Calculated properties

Experiment gives WSSe (alloy, P63/mmc) an optical gap of 1.77 eV (1 layer, micro-photoluminescence peak).
Q: What does GFN1-xTB (tight binding) give for hexagonal WSSe (P-6m2) (-2% biaxial strain in the (0001) plane)?
A: The calculated direct band gap is 1.580 eV.